Simulation summary

Task: estimate the GGA-PBEsol result for fluorite-type lutetium dihydride (remark: without LO-TO splitting).
Answer: top zone-centre optical mode 1207 cm⁻¹
Experiment gives LuH2 (Fm-3m) a highest zone-centre phonon of 1200 cm⁻¹ (powder, Raman spectroscopy).

Q: What does GGA-PBEsol give for orthorhombic Si2GeSn [Pmm2]?
A: The lowest optical phonon frequency at Γ (imaginary shown as negative) is 71.84 cm⁻¹.

Task: estimate the SCAN result for antifluorite lithium oxide (at 2 GPa).
Answer: average volume per atom 8 Å3/atom
Experiment gives Li2O (Fm-3m) at ambient pressure a volume of 8.23 Å³/atom (diffraction).

Task: estimate the GGA-PBEsol result for Cs2GeF6 [Fm-3m].
Answer: G_VRH 6.68 GPa, Young's modulus (Voigt–Reuss–Hill average) 17.71 GPa, elastic stiffness c11 25.84 GPa, elastic stiffness c12 12.65 GPa and elastic stiffness c44 6.73 GPa

Q: What does GGA-PBEsol give for coloradoite (mercury telluride) (at 2 GPa) (remark: without LO-TO splitting)?
A: The top zone-centre optical mode is 122 cm⁻¹.
In experiments on HgTe (zinc blende, F-43m), the highest zone-centre phonon is 116 cm⁻¹ (film, 1.5 K, resonant Raman scattering).

Q: What does GW (G0W0 from PBE) give for cubic HfPtSi [F-43m] (+1.2% biaxial strain in the (001) plane)?
A: The calculated direct band gap is 2.535 eV.

Task: estimate the GGA-PBEsol result for trigonal Zn2SSe [P3m1] (+0.8% biaxial strain in the (0001) plane).
Answer: out-of-plane strain normal to (0001) -0.495 %

Q: What does SevenNet-l3i5 (machine-learned potential) give for hexagonal HfMoN2 [P-6m2]?
A: The lowest optical phonon frequency at Γ (imaginary shown as negative) is 130.5 cm⁻¹.

Q: What does r²SCAN+D3(BJ) give for Al4PAs3 [I-42m]?
A: The heat of formation is -0.6 eV/atom.

Task: estimate the EAM (force field) result for tetragonal TiMo2Pt [P4_2/mmc].
Answer: lowest optical phonon frequency at Γ (imaginary shown as negative) 85.20 cm⁻¹

Task: estimate the GW (G0W0 from PBEsol) result for cristobalite-type boron arsenate (+1.5% biaxial strain in the (001) plane).
Answer: calculated energy gap 7.7 eV

Q: What does HSE give for cubic SrPb3Te4 [Pm-3m]?
A: The calculated energy gap is 1.3 eV.